Computed values

When NbV3O6 (R3) is calculated with r²SCAN+U, the volume is 11 Å³ per atom.

When thallium bismuth selenide (R-3m, no. 166) is calculated with PBE, the volume is 31 Å³ per atom.

When lithium hexafluoromanganate(IV) (P42/mnm, no. 136) is calculated with r²SCANh, the volume is 10 Å³ per atom. When Li2MnF6 (P-3m1) is measured, the volume is 10.44 Å³/atom (diffraction).

We ran PBEsol on HoHg2 (P-62m, no. 189) and found that its volume is 23 Å³ per atom. In experiments on HoHg2 (P6/mmm), the volume is 23.07 Å³/atom (diffraction).

We ran r²SCAN+D4 on (HClO)(Cl2) (P21/c) and found that its volume is 22 Å³ per atom.

When bismuth monotelluride (Fm-3m, no. 225) is calculated with PBE, the volume is 34 Å³ per atom. In experiments on it, the volume is 33.85 Å³/atom (diffraction).

When Ti5GeAs2 (Cmcm, no. 63) is calculated with r²SCAN, the volume is 16 Å³ per atom.

We ran r²SCAN+U on RbCoO2 (P41212, no. 92) and found that its volume is 17 Å³ per atom.